According to LDA, MgMoNi2C [P4/mmm] has an average volume per atom of 12 Å³/atom.

At the HSE12s level, Cu3Au-type MnPt3 (under biaxial strain of +2% in the (111) plane) shows a total magnetic moment per atom of 1.4 μ_B/atom. Measurements on unstrained MnPt3 (Cu3Au type, Pm-3m) find a saturation moment per atom of 1.01 μB (0 K, ordered state).

At the r2SCAN+D3(BJ) level, HgI2Cl [P1] shows an average electron effective mass of 0.88 m₀.

According to HSE06, In7PAs6 [R3m] has a calculated minimum vertical band gap of 0.474 eV and a directionally averaged hole effective mass (harmonic mean) of 0.076 m₀.

According to r2SCAN, Ag2CoSn [P63/mmc] (remark: doubtful) has a total magnetic moment per atom of 0.4 μ_B/atom.

According to HSE06, Li5Cu [P4/mmm] has an E_f of 0.0 eV/atom.

At the rMS-RPBEl level, orthorhombic OsB2 [Pmmn] (at 6 GPa) shows a density of states N(E) averaged over approximately EF ± 0.2 eV of 0.198 states/eV per atom.

At the MACE-MPA-0 (machine-learned potential) level, Hf2PdAl3 [R-3m] shows an average volume per atom of 17 Å³/atom.

At the r2SCAN+D3(BJ) level, Sb2SSeTe [P21/m] (+3% biaxial strain in the (010) plane) (remark: without LO-TO splitting) shows a highest Γ-point phonon frequency of 276 cm-1.

According to PBEsol+D3(BJ)-ATM, ordered Al0.75In0.25P0.25As0.25Sb0.5 [Amm2] has an incompressibility of 65 GPa.

At the SCAN level, Zr6Si2Al [P-62m] (cell parameters taken from Zr6Ga2Al) shows a density of states N(E) averaged over approximately EF ± 0.2 eV of 1.042 states/eV per atom.

At the Stillinger-Weber (force field) level, ordered Cd0.8Hg0.2S0.8Se0.2 [R3m] shows an incompressibility of 60 GPa.

According to r2SCAN, ordered Mg0.5Zn0.5PtO3 [R3] has an average volume per atom of 11 Å³/atom.

At the WC level, hcp silver (+2.25% [11-20]/[0001] shear strain) shows a density of states N(E) averaged over approximately EF ± 0.2 eV of 0.285 states/eV per atom and an avg. Fermi velocity vF of 13.28 10⁵ m/s.

According to rVV10, Ta2NbSnS8 [Pmm2] has a density of states N(E) averaged over approximately EF ± 0.4 eV of 0.536 states/eV per atom.

At the r2SCAN+D3(BJ)-ATM level, SbGaO3 [Pcca] shows an E_f of -1.7 eV/atom.

At the r2SCAN level, ordered AgIn0.5Ga0.5Se2 [I-4] shows an E_f of -0.5 eV/atom.

According to MGGAC, Ga2ScAsS3 [Cm] has an average electron effective mass of 0.47 m₀.

At the HSE06 level, MgZn2O3 [P-3m1] shows a calculated energy band gap of 3.7 eV. Experimentally, MgZn2O3 (alloy, P63mc) has a band gap of 3.99 eV (film, optical transmission).

At the HSE06 level, orthorhombic InS [Pnnm] shows a calculated energy band gap of 1.6 eV. In the lab, it shows a band gap of 2.11 eV (orthorhombic, single crystal, 10 K, optical absorption).

According to PET-OMat-S (machine-learned potential), BaPtAs [P-6m2] has a lowest ω_opt(Γ) (< 0 if imaginary) of 53.43 cm-1.

According to BEEF-vdW, Ti3Ir2Ga3 [P-62m] has an average volume per atom of 16 Å³/atom.

According to HSE06, LiZrPtIn [F-43m] has a calculated minimum vertical band gap of 2.113 eV.

According to HSE06, Ti4NbCo [P4/mmm] (+2.25% [001]/[100] shear strain) has a total magnetic moment per atom of 0.2 μ_B/atom.